Computed values

Within HSE03, Mn2CrCGe [I4/mcm] is found to have a calculated E_gap of 0.00 eV. Within rMS-RPBEl, a thin (010)-oriented layer of ruthenium palladium oxide RuPdO4 (~10 Å thick ({110} of the parent tetragonal lattice), outermost O replaced by S) is found to have a calculated E_gap of 0.00 eV. the KTlCdSnTe4 (010) surface [I222] (d_slab = 16.8 Å) was studied in HSE06 hybrid DFT, where its calculated E_gap equals 1.98 eV. The (10-10) surface of CsMgI3 (cesium magnesium iodide) [P6_3/mmc] (d_slab = 21.1 Å) was studied in DFT (PBEsol), where its calculated E_gap equals 3.18 eV. When bulk CsMgI3 (CsNiCl3 type, P63/mmc) is measured, the band gap is 4.8 eV (approximate value). the copper zinc indium selenide Cu2ZnIn2Se5 [Cm] was studied in r2SCAN0, where its calculated E_gap equals 1.58 eV. The (101) surface of AgCuGa4 [P4/mmm] (6.8 Å film) was studied in HSE06 hybrid DFT, where its calculated E_gap equals 0.00 eV. Within r2SCAN+D3(BJ)-ATM, the (11-20) surface of calcium indium germanide CaIn2Ge2 [P-3m1] (d_slab = 6.6 Å) is found to have a calculated E_gap of 0.00 eV. Within DFT (PBEsol), the hafnium niobium oxide Hf3NbO [R-3m] is found to have a calculated E_gap of 0.00 eV. Within DFT (PBEsol), the (11-20) surface of yttrium platinum phosphide YPtP [P-6m2] (d_slab = 10.2 Å) is found to have a calculated E_gap of 0.00 eV. Within r2SCAN meta-GGA, the (110) surface of scandium bismuth selenide Sc5Bi4Se [I4/mmm] (d_slab = 11.7 Å) is found to have a calculated E_gap of 0.00 eV. The (001) surface of iridium bismuth telluride IrBiTe [P2_13] (d_slab = 9.8 Å) was studied in HSE12, where its calculated E_gap equals 0.57 eV. Within PBEsol0, CdZn4Se4Te [C2] is found to have a calculated E_gap of 2.07 eV. Within HSE06 hybrid DFT, the (100) surface of barium copper silicide BaCu2Si [Pmmn] (d_slab = 6.2 Å) is found to have a calculated E_gap of 0.00 eV. Within HISS, the Tl2MnCl2Br4 (101) surface [I4/mmm] (d_slab = 5.7 Å) is found to have a calculated E_gap of 1.53 eV. Within BEEF-vdW, the (11-20) surface of MgHf2C [R3m] (6.5 Å film) is found to have a calculated E_gap of 0.00 eV. The (100) surface of cesium lithium magnesium sulfide CsLiMgS2 [I-4m2] (d_slab = 8.3 Å) was studied in HSEsol, where its calculated E_gap equals 3.91 eV. The (100) surface of LaAuZn2Ge [I4mm] (4.2 Å film) was studied in r2SCAN+SOC, where its calculated E_gap equals 0.00 eV. Within HSE06 hybrid DFT, the (11-20) surface of LaIrAl2 [R3m] (8.7 Å film) is found to have a calculated E_gap of 0.00 eV. Within HSE06 hybrid DFT, the (11-20) surface of InAlO3 [R3c] (10.3 Å film) is found to have a calculated E_gap of 3.47 eV. W2MoSiC4 [P3m1] was studied in r2SCAN meta-GGA, where its calculated E_gap equals 0.00 eV. The (001) surface of K2TlBr3 [Immm] (7.0 Å film) was studied in HSE12, where its calculated E_gap equals 4.40 eV. An ultrathin sheet of CDW phase of 1T-titanium diselenide (2-layer slab) was studied in MS1 (remark: doubtful: so small a gap may close between the k-points), where its calculated E_gap equals 0.03 eV. In the lab, TiSe2 (P-3c1) shows a band gap of 0.15 eV (film, 1 layer, 10 K, ARPES). Within mBEEF, the (10-10) surface of Mg2HfPt3 intermetallic [P-3m1] (d_slab = 7.9 Å) is found to have a calculated E_gap of 0.00 eV. Within HSE12, the (101) surface of CuInSn intermetallic [P4_2/mmc] (d_slab = 14.6 Å) is found to have a calculated E_gap of 0.00 eV.